At the TASK level, MgZnGa2Al2O8 in Imm2 shows a calculated largest gap near EF of 5.491 eV and a calculated energy separation between the highest filled and lowest empty states of 5.491 eV.
In the lab, undoped Li3TaO4 (C2/c) shows a smallest direct gap of 4.85 eV (diffuse reflectance). According to vdW-DF, a vanadium-for-Ta substitution in beta-Li3TaO4 in C2/c, #15 (on 1 of 4 sublattice sites) has a calculated largest gap near EF of 2.861 eV and a calculated energy separation between the highest filled and lowest empty states of 2.861 eV.
When undoped Si (diamond structure, Fd-3m) is measured, the band gap is 1.12 eV. At the r²SCAN level, a Ru substitutional in Si-I (on 1 of 54 sublattice sites) shows a calculated largest gap near EF of 0.567 eV and a calculated energy separation between the highest filled and lowest empty states of 0.567 eV.
At the HSE06 level, a Bi-for-Te substitution in monoclinic K2SnSeTe in P2_1/m, #11 (25% Bi substitution) (remark: doubtful: a hybrid seldom loses a moment, so this one has probably kept a false state from its start) shows a calculated largest gap near EF of 0.891 eV, a calculated energy separation between the highest filled and lowest empty states of 0.000 eV, a total magnetic moment per cell of 0.000 μ_B and a maximum local spin moment of 0.000 μ_B.